According to r2SCAN+SOC, a tetragonal SrRh2SiGe(110) slab (space group P4/nmm, #129) (4.2 Å film) has a calculated band gap of 0.00 eV. According to r2SCAN+rVV10, a tetragonal Rh3Ni4(001) slab (space group I4/mmm, #139) (12.2 Å film) has a calculated band gap of 0.00 eV. According to PBEsol+DMFT, an orthorhombic RuCoCu2Al5(010) slab (space group Imm2, #44) (18.5 Å film) has a calculated band gap of 0.00 eV. At the HSE06+D3 level, a sheet of ReSeTe (space group P-1) (2 layers) shows a calculated band gap of 1.56 eV. At the HSE03 level, an orthorhombic Ca2MgO3(100) slab (space group Immm, #71) (9.7 Å film) shows a calculated band gap of 3.02 eV. At the r2SCAN level, orthorhombic Nb4Ag3AuIn4 (space group Imm2, #44) shows a calculated band gap of 0.00 eV. At the r2SCAN level, a monoclinic Sc6GeS5(010) slab (space group C2/m, #12) (11.0 Å film) shows a calculated band gap of 0.00 eV. According to PBEsol, the (100) surface of Nb2CuSi2 (space group Immm) (3.7 Å film) has a calculated band gap of 0.00 eV. At the HSE06 level, MgZn2Se2Te (space group Imm2) shows a calculated band gap of 2.14 eV. At the HSE12s level, a monoclinic Nb2NiGe2(100) slab (space group C2/m, #12) (8.6 Å film) shows a calculated band gap of 0.00 eV. At the r2SCAN level, a stannite-type Cu2HgGeTe4(100) slab (9.2 Å film) (remark: doubtful: the gap is so narrow that the bands may be crossed or inverted) shows a calculated band gap of 0.13 eV. At the PBEsol+D3(BJ) level, ε-In2S3 shows a calculated band gap of 0.34 eV. As measured, In2S3 (beta, tetragonal, I41/amd) has a band gap of 2.0 eV (single crystal, optical absorption). At the GW (G₀W₀@r2SCAN) level, tetragonal Sc2CrO6 (space group I-42m, #121) shows a calculated band gap of 3.75 eV. At the HSE06 level, monoclinic IrNiCuAg4 (space group Cm, #8) shows a calculated band gap of 0.00 eV. At the HSE06 level, a tetragonal CaAg4Zn2(100) slab (space group I4/mmm, #139) (10.4 Å film) shows a calculated band gap of 0.00 eV. According to HSE06, KRh2As2 (space group I4/mmm) has a calculated band gap of 0.00 eV. At the r2SCAN+rVV10 level, an orthorhombic MgLa2Co2(010) slab (space group Immm, #71) (11.4 Å film) shows a calculated band gap of 0.00 eV. At the HSE06+D3 level, monoclinic Hf2ZrSe4Te2 (space group Cm, #8) shows a calculated band gap of 0.40 eV. At the HSE06 level, MnCo10Ni (space group Pmm2) shows a calculated band gap of 0.00 eV. According to BEEF-vdW, a trigonal Sc3Zn2Ga(11-20) slab (space group P-3m1, #164) (4.7 Å film) has a calculated band gap of 0.00 eV. At the PBEsol+DMFT level, monoclinic Ag4MnCoAl2S8 (space group C2, #5) shows a calculated band gap of 0.00 eV. At the r2SCAN+rVV10 level, the (11-20) surface of Y2Ni2Te (space group P-6m2) (4.0 Å film) shows a calculated band gap of 0.00 eV. At the HISS level, an orthorhombic HfTi7N4(010) slab (space group Imm2, #44) (6.9 Å film) shows a calculated band gap of 0.00 eV. According to HSE06, the (100) surface of BaCaCdPAs (space group Cmc21) (8.7 Å film) has a calculated band gap of 1.33 eV. At the BEEF-vdW level, a (11-20) surface slab of SrCaRhGa (about 11 Å thick (on the ordered crystal's own axes), with In for the outermost Ga) shows a calculated band gap of 0.00 eV. At the HISS level, an atomically thin sheet of rhombohedral GeP (space group R-3m, #166) (3 layers) shows a calculated band gap of 1.05 eV. As measured, bulk GeP (C2/m) has a band gap of 0.9 eV. According to HSE06+D3, monoclinic Sr2TeI2 (space group C2/m, #12) has a calculated band gap of 3.62 eV. At the PBEsol level, the (11-20) surface of Sc4Ag2CuAl (space group R-3m) (7.1 Å film) shows a calculated band gap of 0.00 eV. At the LDA level, tetragonal V3B2 (space group P4/mbm, #127) shows a calculated band gap of 0.00 eV. Experiment gives V3B2 (P4/mbm) a band gap of 0 eV (metallic, no gap). According to r2SCAN+SOC, a monoclinic La2PdZn(010) slab (space group P21/m, #11) (9.2 Å film) has a calculated band gap of 0.00 eV. According to HSE06+D3(BJ), monoclinic ZrNb2Te6 (space group C2/m, #12) has a calculated band gap of 0.00 eV. According to r2SCAN, tetragonal Y4TaN5 (space group I4, #79) has a calculated band gap of 0.00 eV.